Computed values

Calculations on Mn₄O₃S₃ in R32 ((0001) plane strained biaxially by -1.5%) with PBE yield a maximum atom-resolved spin moment of 3.754 Bohr magnetons, a strain energy E_s of 2.857 meV atom⁻¹ and a mean in-plane normal stress in the tension-positive convention of -2.197 GPa. With PBEsol, we obtain for barium manganese oxide (BaMnO₃) in P6₃mc ((0001)-layered antiferromagnetic order) a maximum atom-resolved spin moment of 2.378 Bohr magnetons and an energy relative to the FM-initialized state of -284.4 meV per Mn atom. Experimentally, BaMnO3 (hexagonal, P63/mmc) has an ordered moment of 3 μB (for Mn, 1.8 K). With PBE, we obtain for tantalum nickel carbide (Ta₄NiC₃) in P6₃/mmc a maximum atom-resolved spin moment of 0.000 Bohr magnetons. With vdW-DF2, we obtain for MnBi2Se4 in R-3m a maximum atom-resolved spin moment of 4.603 Bohr magnetons. Experimentally, MnBi2Se4 (C2/m) has an ordered moment of 3.45 μB (single crystal, for Mn, 4.2 K, single-crystal neutron diffraction). With PBEsol, we obtain for TaCrN2 in P3m1 (spins alternating (10-10) planes) (remark: doubtful) a maximum atom-resolved spin moment of 0.000 Bohr magnetons. Calculations on CsFeBr4 in P4/mmm (on the lattice of RbFeBr4) with PBEsol yield a maximum atom-resolved spin moment of 3.501 Bohr magnetons. Calculations on scandium vanadium bromide (ScVBr₆) in P3̄1m with HSE06 (remark: doubtful: the run may have ended in a false, metastable or unconverged electronic or spin state) yield a maximum atom-resolved spin moment of 1.925 Bohr magnetons. Calculations on chromium gallium silicide (Cr₄Ga₁₃Si₄) in F4̄3m with PBE yield a maximum atom-resolved spin moment of 0.460 Bohr magnetons. Calculations on Gd2CuO4 in I4/mmm with WC yield a maximum atom-resolved spin moment of 6.896 Bohr magnetons. With HSE06, we obtain for ScBi2FeO6 in R3 (+2% biaxial strain in the (0001) plane, other dimensions held) a maximum atom-resolved spin moment of 4.202 Bohr magnetons. With PBE, we obtain for silver copper chromium selenide (AgCuCr₂Se₄) in Cm (+3% biaxial strain parallel to (001), zero out-of-plane strain) a maximum atom-resolved spin moment of 2.785 Bohr magnetons. Calculations on lithium manganese oxide (LiMnO₂) in P2/c (strained +4.5% in shear between [001] and [010]) with PBE yield a maximum atom-resolved spin moment of 3.442 Bohr magnetons, a strain energy E_s of 3.491 meV atom⁻¹ and a shear stress component of 2.634 GPa. Measurements on LiMnO2 (Pmmn) find an ordered moment of 3.69 μB (for Mn, at 11 K, by neutron diffraction, on a powder). With r2SCAN, we obtain for sodium chromium oxide (NaCrO₂) in C2/m a maximum atom-resolved spin moment of 2.438 Bohr magnetons. Calculations on an atomically thin sheet of chromium chloride (CrCl₃) with revTPSS yield a maximum atom-resolved spin moment of 2.838 Bohr magnetons. Calculations on europium gallium oxide (Eu₃GaO) in Pm3̄m (+3% strain along the [111] axis, no transverse cell relaxation) with PBE yield a maximum atom-resolved spin moment of 6.600 Bohr magnetons, a strain energy E_s of 5.317 meV atom⁻¹ and a stress along the uniaxial loading direction (positive for tension) of 2.464 GPa. Calculations on the Eu-Fe-Sn compound Eu₃Fe₂Sn₃ in Cmcm with PBE+U yield a maximum atom-resolved spin moment of 6.730 Bohr magnetons. Calculations on Cr₂Se₃O₉ in P6₃/m with PBE+U yield a maximum atom-resolved spin moment of 2.920 Bohr magnetons. With PBE, we obtain for manganese aluminum telluride (MnAl₂Te₄) in Fmm2 a maximum atom-resolved spin moment of 4.591 Bohr magnetons. Calculations on strontium iron niobium oxide (Sr₃FeNb₂O₉) in P3̄m1 with PBE+U yield a maximum atom-resolved spin moment of 4.130 Bohr magnetons. Calculations on bismuth iron gallium oxide (Bi₂FeGaO₆) in R3 with r2SCAN yield a maximum atom-resolved spin moment of 4.079 Bohr magnetons. Calculations on vanadium bromide (VBr₂) in P3̄m1 with rSCAN (remark: not the ground state) yield a maximum atom-resolved spin moment of 2.574 Bohr magnetons. With r2SCAN, we obtain for copper lead fluoride (CuPbF₆) in P1̄ (strained +0.75% in shear between [001] and [100]) a maximum atom-resolved spin moment of 0.848 Bohr magnetons. With PBE+U, we obtain for Lu₃Sb₃V₂O₁₄ in C2 a maximum atom-resolved spin moment of 2.730 Bohr magnetons. With r2SCAN, we obtain for LiVNbO4 in P4322 (remark: not the ground state) a maximum atom-resolved spin moment of 1.962 Bohr magnetons.